Computed values

Within PBEsol, LuVPO (#51) (+1% biaxial strain in the (100) plane) is found to have a mean atomic volume of 16.4 Å³/atom. RbNaCu2H4 (#216) was studied in PBEsol, where its mean atomic volume equals 13.3 Å³/atom. Eu2Pt6Si (#12) was studied in r2SCAN, where its mean atomic volume equals 18.2 Å³/atom. Within PBEsol, SrTlO6I (#149) (-1% uniaxial strain along [1-100]) is found to have a mean atomic volume of 15.3 Å³/atom. Sc4Se3Te3 (#166) (-0.75% biaxial strain in the (0001) plane) was studied in rev-vdW-DF2, where its mean atomic volume equals 26.3 Å³/atom. Within PET-OMat-S (machine-learned potential), Nb3Ru4Cu (#139) is found to have a mean atomic volume of 15.4 Å³/atom. LaAuPb (#186) was studied in PBEsol, where its mean atomic volume equals 26.3 Å³/atom. scheelite-type BaMoO4 (I41/a) (+1.5% biaxial strain in the (001) plane) was studied in HSE06, where its mean atomic volume equals 17.1 Å³/atom. When unstrained BaMoO4 (I41/a) is measured, the volume is 16.67 Å³/atom (298 K, diffraction).